First-principles data

formula & space group & case & theory & result & lab value \\
\hline
CdAu$_2$Ag$_6$Zn$_3$ & C2/m, monoclinic & - & r²SCAN & avg. distance from Au to its 12 NNs 2.866 angstrom; avg. distance from Cd to its 12 NNs 2.888 angstrom & - \\
rock-salt ZrC & Fm$\bar{3}$m, cubic & uniaxially strained by -2% along [111] & PBEsol & V/N 13 Å³ per atom & unstrained ZrC (Fm-3m): volume = 12.98 Å³/atom (298 K, diffraction) \\
Mg2BC2 & I4/mmm & - & MS1 & electronic density of states near the Fermi level (within about 0.4 eV) 0.186 states/eV per atom & - \\
CsMgBiBr$_6$ & P312, trigonal & - & SevenNet-0 (machine-learned potential) & softest optical mode frequency at q = 0 (negative if unstable) 28.18 cm^-1 & - \\
TiCr$_3$ & Immm, orthorhombic & - & HSE06 & V/N 12 Å³ per atom & - \\
Li3SbS3Te & R3m & - & LDA & CBM effective mass 0.48 m_0 & - \\
Ir$_2$NiCoAl$_4$ & Cmmm, orthorhombic & - & HISS & electronic density of states near the Fermi level (within about 0.2 eV) 0.209 states/eV per atom & - \\
WO$_3$ & P$\bar{4}$2$_1$m, tetragonal & - & B3LYP & softest optical mode frequency at q = 0 (negative if unstable) 43.89 cm^-1 & - \\
stannite-type Cu$_2$CdSnSe$_4$ & - & uniaxially strained by +3% along [001] & r²SCAN & mean transverse strain ε$_{trans}$ -1.143 % & - \\
Sc$_2$ZrPdPt$_2$ & C2/c, monoclinic & (001) biaxial strain, ε = +2% & r²SCAN & softest optical mode frequency at q = 0 (negative if unstable) -54.34 cm^-1 & - \\
CsZnP & P-6m2 & - & PBEsol & CBM effective mass 0.17 m_0 & - \\
W2AlNi & Pmm2 & - & HSE06 & V/N 14 Å³ per atom & - \\
ZnSb2 & Immm & - & PBEsol & formation energy per atom 0.1 eV/atom & - \\
NaTaF$_6$ & Fm$\bar{3}$m, cubic & - & PBEsol & K$_0$ 24 GPa & bulk modulus = 14.47 GPa (high-pressure powder diffraction) \\
GaAlS$_3$ & Cc, monoclinic & uniaxially strained by +1.5% along [001] & r²SCAN+D3(BJ)-ATM & V/N 22 Å³ per atom & - \\
CsLiCdO$_2$ & C2/m, monoclinic & - & MACE-MPA-0 (machine-learned potential) & V/N 18 Å³ per atom & - \\